Computed values

| crystal | symmetry | system | method | remark | result | observed |
|---|---|---|---|---|---|---|
| TiF | R-3m | +1% biaxial strain in the (0001) plane | rVV10 | without LO-TO splitting | highest-frequency Γ mode without LO–TO splitting 503 cm⁻¹ | - |
| chalcopyrite AlAgSe2 | - | -2% uniaxial strain along [100] | PBEsol | - | wavenumber of the lowest-lying optical phonon at the Brillouin zone centre (negative if imaginary) 23.31 cm⁻¹ | - |
| Y2PtCuAl4 | Amm2 | - | r2SCAN+SOC | - | average volume per atom 18.5 Å³/atom | - |
| SnAg2MgS4 | P-42m | - | MVS | - | hole effective mass (harmonic mean over directions) 0.628 mₑ | - |
| Sn2AlCuO6 | R3 | at 8 GPa | HSE06 | - | average volume per atom 10.4 Å³/atom | - |
| Ruddlesden-Popper SnBa2O4 | - | - | MACE-MPA-0 (machine-learned potential) | - | average volume per atom 17.0 Å³/atom | volume = 16.17 Å³/atom (diffraction) |
| AuNb8 | I4/mmm | - | GFN1-xTB (tight binding) | - | wavenumber of the lowest-lying optical phonon at the Brillouin zone centre (negative if imaginary) 45.59 cm⁻¹ | - |
| SnCdCuAgSeS3 | P1 | - | HSE06 | - | heat of formation -0.48 eV per atom | - |